When ZrPd6Sb (space group P4/mmm) is calculated with optB88-vdW, the volume is 16.5 Å³/atom. When FeNbF6 (space group Fm-3m) (+1% biaxial strain in the (001) plane) is calculated with DFT-r2SCAN, the volume is 16.2 Å³/atom. Experiment gives unstrained FeNbF6 (R-3) a volume of 14.92 Å³/atom (diffraction). We ran DFT-HSE06 on LiSrBi (space group P63/mmc) and found that its volume is 29.5 Å³/atom. When Cd2Sn2SSe2Te (space group Pmm2) is calculated with DFT-PBEsol, the volume is 24.7 Å³/atom. When TiIrCoAl (space group F-43m) (at 12 GPa) is calculated with DFT-HSE06, the volume is 12.8 Å³/atom. We ran DFT-PBEsol on ZnN6 (space group C2) (-1.6% biaxial strain in the (001) plane) and found that its volume is 13.8 Å³/atom. When Sr3GeO5 (space group P-43m) is calculated with DFT (LDA), the volume is 15.8 Å³/atom. When ordered SnSe0.8Te0.2 (space group Immm) is calculated with rev-vdW-DF2, the volume is 29.5 Å³/atom. When CoPdP (space group P4/nmm) is calculated with DFT-PBEsol, the volume is 12.2 Å³/atom. When Li2MgZnAs2 (space group P-4m2) (1 + 1 superlattice) is calculated with MS2, the volume is 18.2 Å³/atom. When Sr3Ca3Pt3Ag2Au (space group C2) is calculated with r2SCAN+SOC, the volume is 26.2 Å³/atom. We ran OFR2 on Sc6Sb2PS3 (space group C2/m) and found that its volume is 20.0 Å³/atom. When Ga4NP2Sb (space group P3m1) is calculated with MS-PBEl, the volume is 20.2 Å³/atom. We ran HSE06+D3(BJ) on ZrVI6 (space group P-31m) (remark: not the ground state) and found that its volume is 35.0 Å³/atom. When La2AuSb (space group P4/mmm) is calculated with DFT-PBEsol, the volume is 27.5 Å³/atom. When La2GaNiO6 (space group R-3) is calculated with DFT-HSE06, the volume is 11.5 Å³/atom. When Sr6ZrO8 (space group Fm-3m) (at 6 GPa) is calculated with DFT-PBEsol, the volume is 16.2 Å³/atom. When HfFeGa5 (space group P4/mmm) is calculated with DFT-HSE06, the volume is 15.8 Å³/atom. When MgCN2 (space group R-3m) (at 8 GPa) is calculated with DFT-PBEsol, the volume is 10.1 Å³/atom. We ran DFT-PBEsol on AuCu3 (space group Pmmm) and found that its volume is 12.8 Å³/atom. In the lab, AuCu3 (Pm-3m) shows a volume of 13.08 Å³/atom (diffraction). When Y2Ir6B (space group Fm-3m) is calculated with DFT-r2SCAN, the volume is 15.3 Å³/atom. When Cd3Zn2SSe4 (space group R3m) is calculated with DFT-PBEsol, the volume is 25.1 Å³/atom. When Hf3S3SeTe2 (space group P31m) is calculated with optB88-vdW, the volume is 26.0 Å³/atom. We ran DFT-r2SCAN on ordered Sn0.375Ge0.625 (space group I-42m) and found that its volume is 22.1 Å³/atom.